r²SCAN+rVV10 predicts that orthorhombic SiCO4 [Cmmm] (under 10 GPa pressure) has a volume of 7 Å³/atom.
GGA-PBE predicts that 3R-CuCrO2 has a density of 5.472 g/cm³, a mean distance to the nearest neighbour of 1.894 Å, a lattice constant a of 3.009 Å, a lattice constant c of 17.13 Å and a mean distance from the Cu site to its 2 nearest neighbours of 1.858 Å. When CuCrO2 (R-3m) is measured, a = 2.977, c = 17.111 Å (delafossite 3R, 300 K, hexagonal setting, powder XRD).
GW (G0W0 from PBE) predicts that trigonal LiBS2 [P3m1] (uniaxial [0001] strain of -1%) has a calculated smallest direct gap of 2.506 eV.
SevenNet-0 (machine-learned potential) predicts that Pb2SeTe [Pmc21] has a volume of 34 Å³/atom.
r²SCAN predicts that trigonal PdCuAl2 [P-3m1] has a density of states within about 0.2 eV of the Fermi level of 0.424 states/eV per atom and a mean Fermi velocity of 8.678 10⁵ m/s.
HSEsol gives alpha-alane (AlH3) (-0.8% (0001) biaxial strain) a calculated smallest direct gap of 3.248 eV. As measured, unstrained AlH3 (R-3c) has an optical gap of 3.72 eV (powder, UV-vis diffuse reflectance absorption edge).
LAK predicts that tetragonal LaMnGa2 [P4/mmm] has a density of states within about 0.2 eV of the Fermi level of 0.421 states/eV per atom, a mean Fermi velocity of 4.918 10⁵ m/s, a spin polarisation near the Fermi level of -16.90 % and a largest spin moment on one atom of 3.796 μB.
r²SCAN+rVV10 gives hexagonal WMoS2Te2 [P-6m2] a bulk modulus of 50 GPa.